{"formula": "rock-salt InSe", "sg": "Fm-3m", "xc": "SG4", "V/N [Å3/atom]": 24.3}
{"formula": "Hf4ZrTiN2", "sg": "Cmmm", "case": "1 + 1 superlattice", "xc": "HSE06 hybrid DFT", "calculated energy band gap [eV]": 0.00}
{"formula": "ordered KRhSe0.5S1.5", "sg": "Cm, No. 8", "xc": "PET-OMAD-S+D3(BJ) (machine-learned potential)", "formation energy per atom [eV atom⁻¹]": -0.88}
{"formula": "Pt4CuAuIn2", "sg": "P4/nmm, No. 129", "case": "periodic 2/2 multilayer", "xc": "TM", "remark": "doubtful: it includes the strain energy of another functional's geometry", "formation energy per atom [eV atom⁻¹]": -0.36}
{"formula": "FeNiAu2", "sg": "P4mm, No. 99", "xc": "DFT (PBEsol)", "V/N [Å3/atom]": 14.0}
{"formula": "Co3Ni3Pt2", "sg": "Pmmm, No. 47", "case": "periodic 1/1 multilayer", "xc": "HSE06 hybrid DFT", "remark": "doubtful: it includes the strain energy of another functional's geometry", "formation energy per atom [eV atom⁻¹]": -0.27}
{"formula": "NaAgCu2Zr2S6", "sg": "Amm2, No. 38", "case": "periodic 1/1 multilayer", "xc": "PET-OMAD-S (machine-learned potential)", "V/N [Å3/atom]": 18.2}
{"formula": "B19 TiAu martensite", "xc": "PBEsol+SOC", "net magnetic moment μ [μ_B/atom]": 0.26}
{"formula": "tetragonal Cr2B", "xc": "HSE12", "density of states within about 0.4 eV of the Fermi energy [states/eV per atom]": 0.351}
{"formula": "AgAl", "sg": "P2_1/m, No. 11", "xc": "HSE06 hybrid DFT", "calculated energy band gap [eV]": 0.00}
{"formula": "ZnGa2Se2S2", "sg": "P-42m", "case": "2 + 2 superlattice", "xc": "HSE06 hybrid DFT", "calculated energy band gap [eV]": 2.41}
{"formula": "ScInTe2", "sg": "P-3m1", "case": "1 + 1 superlattice", "xc": "DFT (PBEsol)", "V/N [Å3/atom]": 29.6}
{"formula": "GeInBiSe", "sg": "P3m1, No. 156", "xc": "RPA@r2SCAN", "formation energy per atom [eV atom⁻¹]": -0.21}
{"formula": "Zr6CN", "sg": "P312, No. 149", "xc": "PET-OMAD-S (machine-learned potential)", "V/N [Å3/atom]": 17.9}
{"formula": "Zr2Si", "sg": "I4/mcm", "xc": "DFT (PBEsol)", "V/N [Å3/atom]": 18.8, "experiment": "volume = 19.39 Å³/atom (diffraction)"}
{"formula": "Sb2SSe2", "case": "sheet, two layers, parallel, Se over Se", "xc": "HSE03", "electron affinity (EA) [eV]": 4.78}
{"formula": "LaCeCu2Si2", "sg": "P-6m2, No. 187", "case": "periodic 2/2 multilayer", "xc": "DFT (PBEsol)", "bulk modulus K [GPa]": 92}
{"formula": "YSiGe", "sg": "P6/mmm", "case": "3 + 3 superlattice", "xc": "HSE12s", "calculated energy band gap [eV]": 0.00}
{"formula": "CuC2N3", "sg": "Cmcm, No. 63", "xc": "rev-vdW-DF2", "remark": "doubtful: it relaxed to a cell whose proportions differ from the given one's by over 8%", "V/N [Å3/atom]": 13.2}
{"formula": "rock-salt CdS", "xc": "r2SCAN meta-GGA", "V/N [Å3/atom]": 20.3, "experiment": "CdS (F-43m): volume = 24.81 Å³/atom (diffraction)"}
{"formula": "tetragonal LaVO4", "sg": "I41/amd", "xc": "r2SCAN meta-GGA", "remark": "doubtful", "hole effective mass mh* harmonically averaged over directions [mₑ]": 1.566}
{"formula": "Ti3Ag", "sg": "Pm-3n, No. 223", "xc": "AM05", "density of states within about 0.4 eV of the Fermi energy [states/eV per atom]": 1.283}
{"formula": "Mg2LaSmCu4", "sg": "P-3m1", "case": "2 + 2 superlattice", "xc": "HSE06 hybrid DFT", "net magnetic moment μ [μ_B/atom]": 0.79}
{"formula": "Nb5RuGe2", "sg": "P-4m2", "xc": "N12-SX", "calculated energy band gap [eV]": 0.00}
{"formula": "PuGa2", "sg": "P6/mmm", "xc": "vdW-DF-cx", "density of states within about 0.4 eV of the Fermi energy [states/eV per atom]": 1.931, "spin polarization around the Fermi energy [%]": 69.36, "largest on-site spin moment [μB]": 5.214}
{"formula": "Co4Fe2AlGa", "sg": "P4/mmm", "case": "1 + 1 superlattice", "xc": "PBEsol+DMFT", "largest lasting magnetic moment of any d shell in the paramagnetic regime [μB]": 2.575, "instantaneous d-shell moment (maximum over sites) [μB]": 2.781}
{"formula": "NaLiCa2Cl6", "sg": "R3", "case": "2 + 2 superlattice", "xc": "DFT (PBEsol)", "average electron effective mass [mₑ]": 0.43}
{"formula": "ZrPtSSe3", "sg": "Cm, No. 8", "xc": "rev-vdW-DF2", "V/N [Å3/atom]": 22.5}
{"formula": "ordered Ta1.5Nb1.5Pt", "sg": "R-3, No. 148", "case": "periodic 2/2 multilayer", "xc": "r2SCAN meta-GGA", "formation energy per atom [eV atom⁻¹]": -0.46}
{"formula": "AgAuIn4", "sg": "P4/nbm, No. 125", "case": "periodic 1/1 multilayer", "xc": "r2SCAN-L", "remark": "doubtful: it includes the strain energy of another functional's geometry", "formation energy per atom [eV atom⁻¹]": -0.10}
{"formula": "orthorhombic Ag3Sn", "xc": "BEEF-vdW", "remark": "doubtful: it includes the strain energy of another functional's geometry", "formation energy per atom [eV atom⁻¹]": 0.01, "experiment": "formation enthalpy = -16.8 kJ/mol (298 K)"}
{"formula": "galena (PbS)", "sg": "Fm-3m, No. 225", "xc": "DFT-LDA", "remark": "doubtful: the gap is so narrow that the bands may be crossed or inverted", "calculated energy band gap [eV]": 0.06, "experiment": "band gap = 0.41 eV (bulk)"}